Computed values

We ran PBE on aluminium orthophosphate (AlPO₄) in I4̄ and found that its average electron effective mass is 0.57 m_e. We ran PBEsol on barium ferroniobate (Ba₂FeNbO₆) in P4/mmm (+0.8% isotropic strain within the (001) plane) and found that its density of states within about 0.2 eV of the Fermi energy is 0.263 states/eV per atom, its spin polarization near the Fermi level is -42.35 %, its largest local spin magnetic moment μ_spin is 3.405 Bohr magnetons, its strain-induced change in total energy is 1.438 meV/atom and its average in-plane stress (tensile positive) is 2.358 GPa. When the indium gallium aluminum antimonide InGa₂AlSb₄ in Pmm2 is calculated with PBEsol, the cell length a is 4.396 Å, the b is 4.400 Å, the lattice constant c is 12.46 Å, the mass density is 5.291 g/cm^3 and the mean nearest-neighbour (NN) spacing is 2.678 Å. We ran r2SCAN on In3P2As in Imm2 and found that its hole eff. mass (directional harmonic avg.) is 0.129 m_e, its arithmetic mean of the Voigt and Reuss shear moduli is 32.76 GPa, its isotropic Young's modulus in the Voigt–Reuss–Hill (VRH) scheme is 83.97 GPa, its ν_VRH is 0.282 and its empirically predicted hardness H_V is 4.946 GPa. We ran rSCAN on Tl3AsS3 in R3m (+1% biaxial strain in the (11-20) plane) and found that its hole eff. mass (directional harmonic avg.) is 0.415 m_e. Experimentally, NbP (I41md) has a bulk modulus of 207 GPa (synchrotron XRD in a diamond anvil cell). When niobium monophosphide (NbP) in I4₁md is calculated with CHGNet 0.3.0 (machine-learned potential), the bulk modulus K is 159 GPa. When Mn₂Fe₄CdSn intermetallic in R3̄m is calculated with PBE, the atomic volume is 14 A^3/atom. We ran PBE on YSc2In2N5 in Cm (-3% biaxial strain in the (001) plane) and found that its longest N–neighbour distance in the first coordination sphere is 2.599 Å and its strain perpendicular to the (001) plane is 2.685 %. When La₂CoIn₅Ga₅ intermetallic in I4̄m2 is calculated with PET-OMat-S (machine-learned potential) (remark: without LO-TO splitting), the top zone-centre optical mode is 240 cm-1. When a sheet of W₂Mo₂S₅Se₃ (in-plane uniaxial ε = +3.6%, ⊥ shortest lattice translation) is calculated with PET-MAD-S 1.6+D3(BJ) (machine-learned potential), the strain-induced change in total energy is 14.70 meV/atom and the 2D uniaxial stress σ (positive in tension) is 4.293 N/m. We ran PBE on the tantalum niobium nitride TaNb₃N₄ in P6̄m2 and found that its cell length a is 2.958 Å, its lattice constant c is 11.55 Å, its mass density is 9.789 g/cm^3, its mean nearest-neighbour (NN) spacing is 2.234 Å, its shortest Ta–neighbor distance in the first coordination shell is 2.232 Å and its longest Ta–neighbour distance in the first coordination sphere is 2.232 Å. When AuAg2Sn3 in Fmm2 (-2% uniaxial strain along [100]) is calculated with PBE+D3(BJ), the density of states within about 0.2 eV of the Fermi energy is 0.347 states/eV per atom, the strain-induced change in total energy is 2.582 meV/atom and the axial stress under uniaxial loading (tensile positive) is -1.911 GPa. When matlockite (PbFCl) in P4/nmm is calculated with PBEsol, the ε(0) is 39. We ran PET-MAD-S 1.6 (machine-learned potential) on the gallium aluminum phosphide GaAlP₂ in P4̄m2 (at p = 4.5 GPa) and found that its atomic volume is 19 A^3/atom. When GeSSe in C2 is calculated with PBEsol, the atomic volume is 25 A^3/atom. When Ti2TaW3Al10 in P4mm is calculated with LDA, the mass density is 7.628 g/cm^3, the mean nearest-neighbour (NN) spacing is 2.703 Å, the cell length a is 3.822 Å, the lattice constant c is 16.36 Å and the mean Ta-site bond distance (CN = 12) is 2.799 Å. We ran PBEsol on the tantalum vanadium oxide TaV₃O₈ in Cmmm and found that its heat of formation is -2.6 eV/atom. We ran HSE06 on CrCuSeTe in P3m1 and found that its magnetic moment per atom is 0.8 μB per atom. We ran LDA on InGaSe₂Te in R3m and found that its atomic volume is 24 A^3/atom. When hexagonal-diamond Ge in P63/mmc (+1.2% shear strain between [11-20] and [0001]) is calculated with r2SCAN (remark: doubtful: the gap is so narrow that the bands may be crossed or inverted), the calculated E_g^dir is 0.071 eV. We ran MACE-MPA-0+D3(BJ) (machine-learned potential) on the magnesium cadmium zinc oxide MgCdZn₂O₄ in Amm2 (ε_biax = +2.4% in the (001) plane, all other strains zero) and found that its strain-induced change in total energy is 11.09 meV/atom and its average in-plane stress (tensile positive) is 5.156 GPa. Measurements on unstrained LiNbO3 (trigonal, R3c) find a band gap of 4.2 eV (single crystal). When ferroelectric lithium metaniobate in R3c (+3% isotropic strain within the (0001) plane) is calculated with HSE06@PBE, the calculated bandgap energy is 5.4 eV. When HfZrS2Se2 in P3m1 is calculated with optB88-vdW, the calculated bandgap energy is 0.5 eV. When NbNi₉In₂ intermetallic in P4/mmm is calculated with PBEsol, the atomic volume is 12 A^3/atom. When FeCo₂Ni intermetallic in Cmmm (-1.5% isotropic strain within the (001) plane) is calculated with PBE, the longest Fe–neighbour distance in the first coordination sphere is 2.523 Å and the strain perpendicular to the (001) plane is 1.388 %. When Mo6PtAl in Pm-3 is calculated with PET-OMat-S (machine-learned potential), the bulk modulus K is 219 GPa. We ran PBEsol on Ti₃Mo₃Co₇ intermetallic in R3m (-0.75% isotropic strain within the (112̄0) plane) and found that its atomic volume is 12 A^3/atom. When Cd2PI in R3m (-0.5% biaxial strain in the (0001) plane) is calculated with PBE+D3(BJ), the strain-induced change in total energy is 0.628 meV/atom and the average in-plane stress (tensile positive) is -0.490 GPa. When ω-titanium (ε_biax = +3% in the (101̄0) plane, all other strains zero) is calculated with PBE, the density of states within about 0.2 eV of the Fermi energy is 1.038 states/eV per atom, the strain-induced change in total energy is 24.96 meV/atom and the average in-plane stress (tensile positive) is 7.240 GPa. Experiment gives unstrained VMoO5 (P4/n) a volume of 13.30 Å³/atom (diffraction). When vanadyl molybdate (VMoO₅) in P4/n (+1.2% isotropic strain within the (001) plane) is calculated with rev-vdW-DF2, the atomic volume is 14 A^3/atom. Measurements on unstrained Sn (I41/amd) find a volume of 27.05 Å³/atom (diffraction). When white tin (elemental tin) (under uniaxial strain of -2.4% in the [110] direction) is calculated with PBE+D3(BJ), the atomic volume is 27 A^3/atom. When the nickel molybdenum silicide Ni₆MoSi₆ in P6/mmm (-1.2% isotropic strain within the (0001) plane) is calculated with PBE (remark: doubtful), the density of states within about 0.4 eV of the Fermi energy is 0.433 states/eV per atom.